Computed values

ZnO
functional: PBEsol
static permittivity: 10
lab value: static permittivity 8.84 (compressional-mode transducer orientation)

Cs2TeI6 [Fm-3m]
functional: r2SCAN0
lattice constant a: 11.856 Å
lab value: a = 11.7 Å